{"formula": "cubic perovskite KNbO3", "case": "under biaxial strain of +3% in the (001) plane, other dimensions fixed", "xc": "hybrid DFT (HSE06)", "calculated lowest direct bandgap [eV]": 3.237}
{"formula": "CMg2OSr", "sg": "P3m1", "xc": "hybrid DFT (HSE06)", "calculated lowest direct bandgap [eV]": 0.228}
{"formula": "Sc3InBN5", "sg": "R3m", "xc": "revTPSS", "calculated lowest direct bandgap [eV]": 1.598}
{"formula": "In3SSeTe", "case": "sheet", "xc": "revPBE", "calculated lowest direct bandgap [eV]": 1.629}
{"formula": "Cs2F6Ti", "sg": "P-3m1", "case": "in the Tl2TiF6 lattice", "xc": "DFT-PBEsol", "calculated lowest direct bandgap [eV]": 4.994}
{"formula": "CaCdCl4", "case": "sheet", "xc": "hybrid DFT (HSE06)", "calculated lowest direct bandgap [eV]": 5.728}
{"formula": "O2Zr", "sg": "P42/nmc", "case": "uniaxial strain ∥ [110]: -0.75%", "experiment": "O2Zr (tetragonal, P42/nmc): smallest direct gap 5.87 eV (film, nanostructure, 5 nm layers in Al2O3 nanolaminate, Al2O3 absorption subtracted, optical transmission and reflection)", "xc": "DFT-PBEsol", "calculated lowest direct bandgap [eV]": 4.104}
{"formula": "Mo2S5Se3W2", "case": "sheet, uniaxially strained in-plane by +3.6%, normal to a shortest lattice vector, remaining dimensions unchanged", "xc": "DFT-PBEsol", "calculated lowest direct bandgap [eV]": 1.559}
{"formula": "Bi3SbTe6", "case": "sheet, +0.5% uniaxial strain along the shortest lattice vector", "xc": "HSE06@PBE", "calculated lowest direct bandgap [eV]": 1.601}
{"formula": "O8Sn3Zn2", "sg": "C2/m", "case": "at a pressure of 4.5 GPa", "xc": "DFT-PBE", "calculated lowest direct bandgap [eV]": 1.629}
{"formula": "α-AlH3", "case": "-2.4% equibiaxial strain in (0001)", "experiment": "unstrained AlH3 (R-3c): optical gap 3.72 eV (powder, UV-vis diffuse reflectance absorption edge)", "xc": "HSEsol", "calculated lowest direct bandgap [eV]": 3.350}
{"formula": "Ga3InO6", "sg": "R3", "case": "+3% equibiaxial strain in (0001)", "experiment": "In0.5Ga1.5O3 (alloy, monoclinic beta-Ga2O3 type (dominant), C2/m): band gap 4.55 eV (film)", "xc": "DFT-PBE", "calculated lowest direct bandgap [eV]": 2.100}